Calculated properties

Formula, Space group, System, Method, Remark, Result, lab value
MoNb5C3N3, "P3m1, #156", -, LDA+SOC, -, density of states N(E) averaged over approximately E_F ± 0.4 eV 0.435 states/eV per atom, -
PbSnSi6, "P-42m, #111", -, PBEsol, -, compression modulus 70 GPa, -
Zn3Cd3S5Te, "P3m1, #156", -, PET-OMAD-S (machine-learned potential), -, formation energy from the elements -0.6 eV per atom, -
ScInN2, C2/m, -, LDA, -, formation energy from the elements -1.1 eV per atom, -
AlCu9PtIr, "Imm2, #44", -, MACE-MPA-0 (machine-learned potential), -, frequency of the lowest Γ-point optical mode (negative values denote imaginary frequencies) 76.05 cm^-1, -
IrPdGe, P4/nmm, -, PW91, -, V/N 16 A^3/atom, -
NbMgO3, "Pm-3m, #221", -, r²SCAN, doubtful: it includes the strain energy of another functional's geometry, formation energy from the elements -2.2 eV per atom, -
Co3Ir, "Cmc21, #36", -, PET-OMat-S (machine-learned potential), -, V/N 12 A^3/atom, -
VAuRb2F8, "Immm, #71", -, r²SCAN, -, "calculated gap between occupied and unoccupied bands at the sampled k-points (may overestimate the band gap, reported as 0 below 0.1 eV) 0.42 eV", -
fluorite CdF2, Fm-3m, on the lattice of CaF2, GW (G0W0@PBE), -, calculated band-gap energy 5.3 eV, "unstrained CdF2 (cubic fluorite, Fm-3m): band gap 8.0 eV"
Si3C2Ge, "P63mc, #186", -, rev-vdW-DF2, -, formation energy from the elements 0.1 eV per atom, -
GeSi2, "I-4m2, #119", -, LDA, -, calculated band-gap energy 0.5 eV, -
BaSr2Sn3O6, C2, -1.2% biaxial strain in the (001) plane, r²SCAN, -, V/N 17 A^3/atom, -
ZrHfSi4, "Amm2, #38", -, PBEsol, -, density of states N(E) averaged over approximately E_F ± 0.2 eV 0.233 states/eV per atom, -
GaInP2, "Pmn21, #31", ε_biax = -1.5% in the (001) plane, PBE, -, frequency of the lowest Γ-point optical mode (negative values denote imaginary frequencies) 60.82 cm^-1, -
NiCo6Fe7, "P2/m, #10", ε_biax = +1% in the (001) plane, revPBE, -, net magnetic moment μ 2.2 μB per atom, -
RhMo, "R-3m, #166", ε_biax = +2% in the (0001) plane, PET-OMAD-S (machine-learned potential), without LO-TO splitting, highest-frequency Γ mode without LO–TO splitting 185 cm^-1, -
SnZrHf2O8, "Amm2, #38", -, SevenNet-0 (machine-learned potential), -, V/N 12 A^3/atom, -
Cr4TiC5, "R-3m, #166", -, PBEsol, -, formation energy from the elements -0.1 eV per atom, -
Al2SeS, "P63mc, #186", -, PBE+D3(BJ), -, density 2.985 g/cc; mean NN distance 2.384 Å, -
CuPt-ordered GaAlAs2, R3m, at 1.5 GPa, PBE0@PBE, -, calculated E_g (direct) 2.377 eV, -
ZrSe2 (zirconium diselenide), "Fm-3m, #225", -, LAK, -, density of states N(E) averaged over approximately E_F ± 0.2 eV 0.286 states/eV per atom; average v_F 2.515 10⁵ m/s, -
Hf3S4Se2, -, "free-standing 2D crystal, biaxial in-plane strain ε = -1.5%", PET-OMAD-S+D3(BJ) (machine-learned potential), -, energy relative to the unstrained structure 4.424 meV atom⁻¹; mean in-plane 2D stress (positive = tensile) -1.293 N/m, -
CrNbN2, "P3m1, #156", -, r²SCAN, -, density of states N(E) averaged over approximately E_F ± 0.2 eV 0.425 states/eV per atom; average v_F 3.915 10⁵ m/s; spin polarisation near the Fermi level 2.27 %; largest local spin magnetic moment μ_spin 2.036 μ_B, -
CrWN, "P4/nmm, #129", uniaxial strain ∥ [110]: -1%, rSCAN, -, density of states N(E) averaged over approximately E_F ± 0.2 eV 0.452 states/eV per atom, -
TiZrBa2O6, "P4mm, #99", uniaxial strain ∥ [100]: -2%, PET-MAD-S 1.6 (machine-learned potential), -, V/N 14 A^3/atom, -
SnGeN2, "P-6m2, #187", -, rev-vdW-DF2, -, density of states N(E) averaged over approximately E_F ± 0.2 eV 0.582 states/eV per atom, -
SnPb4S5, "Immm, #71", -, r²SCAN, -, a 4.202 Å; lattice constant b 5.947 Å; unit cell dimension c 21.02 Å; density 7.006 g/cc; mean NN distance 2.955 Å; minimum distance from Pb to its nearest neighbors 2.965 Å, -
V2CdZnO7, "C2, #5", "C2 ordered phase, 33% dissimilar pairs", PBE, doubtful, V/N 14 A^3/atom, -
SnGe2N4, Pm, -, MACE-MPA-0 (machine-learned potential), -, V/N 14 A^3/atom, -
MgLi2Sb, "P63/mmc, #194", -, PBEsol, -, formation energy from the elements -0.3 eV per atom, -
monoclinic TaBiBa2O6, -, -, HSE06@PBE, -, calculated band-gap energy 3.6 eV, "TaBiBa2O6 (R-3): band gap 3.2 eV (film, 40 nm, optical absorption)"